r2SCAN predicts that Ti$_{3}$WZn$_{2}$ [P4/mmm] has a log moment slope with log volume of 3.77 and a hydrostatic bulk modulus of 132 GPa.
r2SCAN gives MgRhPt$_{6}$ [P4/mmm] a log moment slope with log volume of 4.73 and a hydrostatic bulk modulus of 228 GPa.
r2SCAN predicts that Ni$_{5}$Pt$_{4}$Cu$_{4}$ [I4/m] has a log moment slope with log volume of 1.03 and a hydrostatic bulk modulus of 209 GPa.
r2SCAN gives BaSrNi$_{2}$P$_{2}$ [P$\bar{3}$m1] a log moment slope with log volume of 3.81 and a hydrostatic bulk modulus of 78.8 GPa.
r2SCAN gives Sc$_{2}$Mn$_{12}$Si$_{7}$ [P$\bar{6}$] a log moment slope with log volume of 1.36 and a hydrostatic bulk modulus of 84.8 GPa.
r2SCAN predicts that RuZn$_{7}$ [Fm$\bar{3}$m] has a log moment slope with log volume of 10.9.
r2SCAN predicts that Zr$_{3}$V$_{4}$Fe$_{2}$ [P$\bar{1}$] has a log moment slope with log volume of 3.88 and a hydrostatic bulk modulus of 121 GPa.
r2SCAN gives Fe$_{4}$SnSb$_{12}$ [Im$\bar{3}$] a log moment slope with log volume of 2.92 and a hydrostatic bulk modulus of 71.7 GPa.
r2SCAN gives CaNi$_{3}$ [R$\bar{3}$m] a log moment slope with log volume of 1.60 and a hydrostatic bulk modulus of 115 GPa.
r2SCAN predicts that Fe$_{7}$Co$_{4}$Ga [P$\bar{1}$] has a log moment slope with log volume of 0.48 and a hydrostatic bulk modulus of 182 GPa.
r2SCAN predicts that V6MnNi [Pm-3] has a log moment slope with log volume of 4.89 and a hydrostatic bulk modulus of 181 GPa.
r2SCAN predicts that MnAs$_{2}$ [Pnnm] has a log moment slope with log volume of 1.09 and a hydrostatic bulk modulus of 66.3 GPa.
r2SCAN predicts that ScFe$_{2}$B$_{2}$ [I4/mmm] has a log moment slope with log volume of 1.11 and a hydrostatic bulk modulus of 206 GPa.
r2SCAN gives CrPd$_{6}$Al [Cmmm] a log moment slope with log volume of 0.62 and a hydrostatic bulk modulus of 171 GPa.
r2SCAN predicts that Y$_{3}$MgAg [Cmcm] has a log moment slope with log volume of 0.13 and a hydrostatic bulk modulus of 50.0 GPa.
r2SCAN+rVV10 gives CrVSe4 [P2/m] a log moment slope with log volume of 0.26 and a hydrostatic bulk modulus of 31.9 GPa.
r2SCAN+rVV10 gives LaScTe$_{2}$ [R3m] a log moment slope with log volume of 5.48 and a hydrostatic bulk modulus of 62.5 GPa.
r2SCAN predicts that Ti$_{3}$Mn$_{2}$Fe [P4/mmm] has a log moment slope with log volume of 5.54 and a hydrostatic bulk modulus of 68.9 GPa.
r2SCAN predicts that MnFe2Sn3 [Cmmm] has a log moment slope with log volume of 1.24 and a hydrostatic bulk modulus of 67.0 GPa.
r2SCAN+U predicts that Mn$_{2}$InO$_{5}$ [Cmcm] has a log moment slope with log volume of 0.49 and a hydrostatic bulk modulus of 152 GPa.
r2SCAN predicts that La$_{3}$Co$_{2}$Ga$_{4}$ [C2/m] has a log moment slope with log volume of 1.52 and a hydrostatic bulk modulus of 60.8 GPa.
r2SCAN gives Ti$_{8}$GeSb$_{2}$ [C2/m] a log moment slope with log volume of 2.41 and a hydrostatic bulk modulus of 117 GPa.
r2SCAN gives CrPd$_{14}$Sn [P4/mmm] a log moment slope with log volume of 1.08 and a hydrostatic bulk modulus of 175 GPa.
r2SCAN predicts that Fe$_{3}$Co$_{4}$ [R3m] has a log moment slope with log volume of 0.46 and a hydrostatic bulk modulus of 193 GPa.
r2SCAN+U predicts that Sr$_{2}$FeInO$_{5}$ [Cmc2$_{1}$] has a log moment slope with log volume of 0.06 and a hydrostatic bulk modulus of 105 GPa.
r2SCAN predicts that Ti$_{3}$Mn$_{3}$SiAs$_{2}$ [P$\bar{6}$2m] has a log moment slope with log volume of 1.40 and a hydrostatic bulk modulus of 124 GPa.
r2SCAN gives Fe3NiAs8 [P2/m] a log moment slope with log volume of 3.73 and a hydrostatic bulk modulus of 114 GPa.
r2SCAN predicts that Hf$_{6}$In$_{2}$N [P$\bar{3}$m1] has a log moment slope with log volume of 0.21 and a hydrostatic bulk modulus of 128 GPa.
r2SCAN gives Ti$_{2}$CoIr$_{2}$CuGa$_{2}$ [P$\bar{4}$m2] a log moment slope with log volume of 1.01 and a hydrostatic bulk modulus of 202 GPa.
r2SCAN gives AlB2-type MnB$_{2}$ a log moment slope with log volume of 1.18 and a hydrostatic bulk modulus of 188 GPa. Experimentally, it has a bulk modulus of 169.9 GPa (powder, X-ray diffraction in a diamond anvil cell).
r2SCAN gives Sr$_{2}$EuMoO$_{6}$ [P2$_{1}$/c] a log moment slope with log volume of 0.04 and a hydrostatic bulk modulus of 128 GPa.
r2SCAN+rVV10 predicts that Sr2LaSb2 [P-3m1] has a log moment slope with log volume of 0.94 and a hydrostatic bulk modulus of 37.0 GPa.